DFT results

| compound | symmetry | case | theory | average volume per atom [Å^3/atom] | experiment |
|---|---|---|---|---|---|
| TiNi2Sn | #225 | under 2 GPa pressure | PET-OMAD-S (machine-learned potential) | 13.6 | TiNi2Sn (Fm-3m) at ambient pressure: volume = 14.11 Å³/atom (diffraction) |